Ho2Pd2Pb (P4/mbm): theory against experiment

Volume. Calculations give 21.9 Å³/atom with r2SCAN. Measurements give 21.76 Å³/atom (diffraction).